Computed values

| compound | symmetry | system | functional | remark | heat of formation [eV atom⁻¹] | measured |
|---|---|---|---|---|---|---|
| ordered K0.5Na0.5LaTi2O6 | Imm2, #44 | - | MACE-MPA-0 (machine-learned potential) | - | -3.20 | - |
| YAlTaNbO8 | P2, #3 | - | MACE-MPA-0 (machine-learned potential) | - | -3.11 | - |
| Fe2GaN3 | Imm2, #44 | - | PBE | - | -0.01 | - |
| TiRuO3 | R3c, #161 | - | LAK | doubtful: it includes the strain energy of another functional's geometry | -2.34 | - |
| Si3Ge3N8 | Pm | - | revPBE+D3(BJ) | - | -0.61 | - |
| Si2GeSn | P3m1 | - | r2SCAN | - | 0.15 | - |
| RbBa2PCl2 | P-6m2, #187 | - | PET-OMAD-S (machine-learned potential) | - | -1.69 | - |
| MnHgSeTe | P3m1, #156 | - | rev-vdW-DF2 | not the ground state; doubtful: it includes the strain energy of another functional's geometry | -0.05 | - |
| ZnN2O6 | Pa-3 | - | PBE | doubtful: it includes the strain energy of another functional's geometry | -0.50 | formation enthalpy -483.7 kJ/mol (298 K) |
| ordered FeS0.5Te0.5 | P21/m, #11 | - | PBE+D3(BJ) | doubtful | -0.30 | - |
| galena (PbS) | Fm-3m | - | r2SCAN | - | -0.69 | formation enthalpy -98.32 kJ/mol (single crystal, 298.15 K) |
| Cu6AlSn | Pmm2, #25 | - | PET-MAD-S 1.6 (machine-learned potential) | - | -0.08 | - |
| ordered Cs0.75K0.25NaSe | P-43m, #215 | - | r2SCAN | - | -1.11 | - |
| ordered In0.6Ga0.4As0.8Sb0.2 | Imm2, #44 | - | r2SCAN | doubtful: it includes the strain energy of another functional's geometry | -0.35 | - |
| TiNb5Cr2C4 | Pm, #6 | - | PBEsol | - | -0.45 | - |
| half-Heusler YAuPb | - | - | revPBE | doubtful: it includes the strain energy of another functional's geometry | -0.66 | - |
| MnFe | P4/mmm, #123 | - | SevenNet-0 (machine-learned potential) | - | 0.03 | - |
| MnCoGe | P63/mmc, #194 | - | MACE-MPA-0 (machine-learned potential) | - | -0.22 | - |
| cubic Rb2GeF6 | Fm-3m, #225 | - | PBEsol | doubtful: it includes the strain energy of another functional's geometry | -2.78 | - |
| marcasite FeTe2 | Pnnm, #58 | - | SevenNet-0 (machine-learned potential) | - | -0.22 | formation enthalpy -17.2 kcal/mol, or -0.249 eV/atom (298 K) |
| Zr2VN3 | P-3m1 | - | PBEsol | doubtful: it includes the strain energy of another functional's geometry | -1.63 | - |
| ordered Hf0.5Zr0.5Cl4 | P2, #3 | - | r2SCAN+D3(BJ) | - | -2.15 | - |
| HfTiS2Se2 | Pm | sheet, 1 layer | r2SCAN+rVV10 | doubtful: it includes the strain energy of another functional's geometry | -1.49 | - |
| Ba3Zr2SnO9 | Cmmm, #65 | - | r2SCAN | doubtful: it includes the strain energy of another functional's geometry | -3.25 | - |
| In4Al2As3Sb3 | Cm | - | PBE | - | -0.20 | - |
| ordered Hf2Ge0.5Si0.5N4 | C2/m, #12 | - | SevenNet-l3i5 (machine-learned potential) | - | -1.13 | - |
| Pd2Si | P-62m | - | PBE | doubtful: it includes the strain energy of another functional's geometry | -0.67 | formation enthalpy -240 kJ/mol (298 K) |
| Y3InPN3 | P4/mmm, #123 | - | r2SCAN | - | -1.19 | - |
| ZnPb3 | Pm-3m, #221 | - | MACE-MPA-0 (machine-learned potential) | - | 0.13 | - |
| orthorhombic InS | Pnnm | - | PBEsol | - | -0.54 | formation enthalpy -140 kJ/mol (298 K, thermochemical tables) |
| MgCdSnGeO6 | R3 | - | PBE+D3(BJ) | - | -1.82 | - |
| ordered InP0.5As0.5 | Pm, #6 | - | LAK | doubtful: it includes the strain energy of another functional's geometry | -0.44 | - |